First-principles data

When NaBaPS4 (space group P21/m) is calculated with the RPA on formation and cohesion (on r2SCAN's orbitals), the cohesive energy E_coh from ACFDT-RPA is 3.76 eV per atom and the energy of formation from the elements within the RPA is -1.32 eV per atom. We ran the RPA on formation and cohesion (on r2SCAN's orbitals) on A15 Mo3Sn (space group Pm-3n) and found that its cohesive energy E_coh from ACFDT-RPA is 5.60 eV per atom. We ran the RPA on formation and cohesion (on r2SCAN's orbitals) on CaAl2Ge2 (space group P-3m1) and found that its cohesive energy E_coh from ACFDT-RPA is 3.61 eV per atom and its energy of formation from the elements within the RPA is -0.468 eV per atom. When titanium chromium arsenide (TiCrAs) (space group P-62m) is calculated with the RPA on formation and cohesion (on r2SCAN's orbitals), the cohesive energy E_coh from ACFDT-RPA is 4.26 eV per atom. We ran the RPA on formation and cohesion (on r2SCAN's orbitals) on Sb4SiSe8 (space group F-43m) and found that its cohesive energy E_coh from ACFDT-RPA is 2.91 eV per atom and its energy of formation from the elements within the RPA is -0.27 eV per atom. When GeTe3 (space group Pmm2) is calculated with the RPA on formation and cohesion (on r2SCAN's orbitals), the cohesive energy E_coh from ACFDT-RPA is 2.52 eV per atom and the energy of formation from the elements within the RPA is 0.11 eV per atom. As measured, CaS (Fm-3m) has a cohesive energy of 4.85 eV per atom (rock-salt) and a formation enthalpy of -480 kJ/mol, or -2.5 eV/atom (298 K). When B1 CaS is calculated with the RPA on formation and cohesion (on r2SCAN's orbitals), the cohesive energy E_coh from ACFDT-RPA is 4.60 eV per atom and the energy of formation from the elements within the RPA is -2.45 eV per atom. When FeBe3 (space group Pm-3m) is calculated with the RPA on formation and cohesion (on r2SCAN's orbitals), the cohesive energy E_coh from ACFDT-RPA is 3.57 eV per atom and the energy of formation from the elements within the RPA is -0.119 eV per atom. When calcite-type FeBO3 (space group R-3c) is calculated with the RPA on formation and cohesion (on r2SCAN's orbitals), the cohesive energy E_coh from ACFDT-RPA is 5.58 eV per atom and the energy of formation from the elements within the RPA is -2.15 eV per atom. We ran the RPA on formation and cohesion (on r2SCAN's orbitals) on tantalum germanide (TaGe2) (space group P6222) and found that its cohesive energy E_coh from ACFDT-RPA is 5.51 eV per atom and its energy of formation from the elements within the RPA is -0.24 eV per atom. We ran the RPA on formation and cohesion (on r2SCAN's orbitals) on manganese chromium oxide (MnCr2O4) (space group Fd-3m) and found that its cohesive energy E_coh from ACFDT-RPA is 5.06 eV per atom. When stannite Ag2ZnSnS4 is calculated with the RPA on formation and cohesion (on r2SCAN's orbitals), the cohesive energy E_coh from ACFDT-RPA is 3.10 eV per atom. When Pd6Tl2B (space group P4/mmm) is calculated with the RPA on formation and cohesion (on r2SCAN's orbitals), the cohesive energy E_coh from ACFDT-RPA is 3.77 eV per atom and the energy of formation from the elements within the RPA is -0.28 eV per atom. Experiment gives YCu (Pm-3m) a formation enthalpy of -39 kJ/mol. We ran the RPA on formation and cohesion (on r2SCAN's orbitals) on FeB-type YCu (space group Pnma) and found that its cohesive energy E_coh from ACFDT-RPA is 4.01 eV per atom and its energy of formation from the elements within the RPA is -0.24 eV per atom. We ran the RPA on formation and cohesion (on r2SCAN's orbitals) on ZrFeSi (space group Pnma) and found that its cohesive energy E_coh from ACFDT-RPA is 5.57 eV per atom. Experimentally, IrO2 (P42/mnm) has a cohesive energy of 4.6736 eV per atom (tetragonal, 0 K) and a formation enthalpy of -242.7 kJ/mol, or -0.8385 eV/atom (298.15 K). When rutile-type IrO2 is calculated with the RPA on formation and cohesion (on r2SCAN's orbitals), the cohesive energy E_coh from ACFDT-RPA is 4.85 eV per atom and the energy of formation from the elements within the RPA is -0.80 eV per atom. When SrGe(BO3)2 (space group R-3) is calculated with the RPA on formation and cohesion (on r2SCAN's orbitals), the cohesive energy E_coh from ACFDT-RPA is 5.77 eV per atom and the energy of formation from the elements within the RPA is -2.635 eV per atom. We ran the RPA on formation and cohesion (on r2SCAN's orbitals) on silver magnesium tin selenide (Ag2MgSnSe4) (space group P-42m) and found that its cohesive energy E_coh from ACFDT-RPA is 3.03 eV per atom. We ran the RPA on formation and cohesion (on r2SCAN's orbitals) on Sr2CuO2Se (space group P4/mmm) and found that its cohesive energy E_coh from ACFDT-RPA is 4.34 eV per atom and its energy of formation from the elements within the RPA is -2.078 eV per atom. We ran the RPA on formation and cohesion (on r2SCAN's orbitals) on magnesium aluminum sulfide (Mg2Al2S5) (space group P-3m1) and found that its cohesive energy E_coh from ACFDT-RPA is 4.07 eV per atom and its energy of formation from the elements within the RPA is -1.54 eV per atom. As measured, SiC (cubic, beta, F-43m) has a formation enthalpy of -65.3 kJ/mol (298.15 K). As measured, SiC (phase not stated) has a cohesive energy of 6.15 eV per atom. We ran the RPA on formation and cohesion (on r2SCAN's orbitals) on 24R-SiC (space group R3m) and found that its cohesive energy E_coh from ACFDT-RPA is 6.13 eV per atom and its energy of formation from the elements within the RPA is -0.35 eV per atom. We ran the RPA on formation and cohesion (on r2SCAN's orbitals) on hafnium titanium germanide (Hf2Ti3Ge4) (space group P21/c) and found that its cohesive energy E_coh from ACFDT-RPA is 5.42 eV per atom. We ran the RPA on formation and cohesion (on r2SCAN's orbitals) on CsCl-type TiRu and found that its cohesive energy E_coh from ACFDT-RPA is 6.37 eV per atom. When Na2Mg(SO4)2 (space group P-3) is calculated with the RPA on formation and cohesion (on r2SCAN's orbitals), the cohesive energy E_coh from ACFDT-RPA is 4.24 eV per atom and the energy of formation from the elements within the RPA is -2.05 eV per atom.